Simulation summary

formula	symmetry	system	method	remark	result	expt.
ReNa3O5	P3_121	-	r²SCAN	-	enthalpy of formation -1.94 eV/atom	-
TcBi14PbAs8S12	Cm	-	r2SCAN+rVV10	-	magnetic moment per atom 0.00 μB per atom	-
Ba2V2O7	P-1	(010) surface	r²SCAN	-	semilocal EA 3.12 eV; ionization potential (semilocal DFT) 7.13 eV	-
Nb7VO20	Immm	-	PBEsol	-	enthalpy of formation -2.65 eV/atom	-
RbSbS3	Pca2_1	-	r2SCAN+rVV10	-	theoretical band gap Eg 2.08 eV	-
CaNaP	F-43m	-	r²SCAN	-	bulk modulus 40 GPa	-
ZnCd2CuS4	I-42m	-	r²SCAN	-	enthalpy of formation -0.64 eV/atom	-
OsTaB	Pnma	-	r²SCAN	-	mean atomic volume 12.6 Å³ per atom	-
Re2MoSi5	P4/mmm	NM calculation	r²SCAN	-	theoretical band gap Eg 0.00 eV	-
InCa4O	Cmcm	-	rev-vdW-DF2	-	magnetic moment per atom 0.00 μB per atom	-
NbNa3O4	P2/c	-	r²SCAN	-	mean atomic volume 12.0 Å³ per atom	NbNa3O4 (C2/m): volume = 12.25 Å³/atom (300 K, diffraction)
V4Li5O12F	P2_1/c	-	r2SCAN+rVV10	-	magnetic moment per atom 0.00 μB per atom	-
Co3Mo3N	Fd-3m	-	r²SCAN	-	max. atomic moment 1.96 Bohr magnetons; saturation magnetisation μ_0M_s 0.84 T; absolute value of the spin polarization at EF 49 %; E(lowest non-FM order) − E(FM) 83.8 meV per magnetic atom	-
ordered CdSe0.2S0.8	R3m	-	r2SCAN+rVV10	-	magnetic moment per atom 0.00 μB per atom	-
CdBe4Te5	C2	(112) surface	r2SCAN+rVV10	-	surface formation energy 0.50 J/m2	-
ZrGeTe	P4/nmm	NM calculation	r2SCAN+rVV10	-	enthalpy of formation -0.92 eV/atom	-
MnCr2C2	Pnma	-	r²SCAN	-	mass per unit volume 6.83 g/cm³; formation energy with respect to competing phases 39 meV atom⁻¹; atomisation energy per atom 5.07 eV/atom; DOS at EF 0.54 per eV per atom	-
InSc2Au2AgO6	C2/m	O monovacancy	the study of a defect in HSE06 (with r2SCAN's lattice and size correction)	-	distance of the deepest V_O transition level from the closest band edge in HSE06 0.09 eV	-
AlAg2BO4	I-4	-	r²SCAN	-	mean atomic volume 10.9 Å³ per atom	-
Y8Rh5O12H4Se4S4	P2/m	-	r2SCAN+D4	-	shear modulus 43 GPa; E-modulus 113 GPa	-
Mo4CrAs4	I4/m	-	PBEsol	-	magnetic moment per atom 0.00 μB per atom	-
(100) Hg4Ge23 surface	Pm-3n	-	r²SCAN	may be polar	surface formation energy 0.96 J/m2	-
ThRu2Be2	Fddd	-	r²SCAN	-	magnetic moment per atom 0.00 μB per atom	-
CuCdBeAlTe4	I-4	-	r2SCAN+rVV10	-	mean atomic volume 27.4 Å³ per atom	-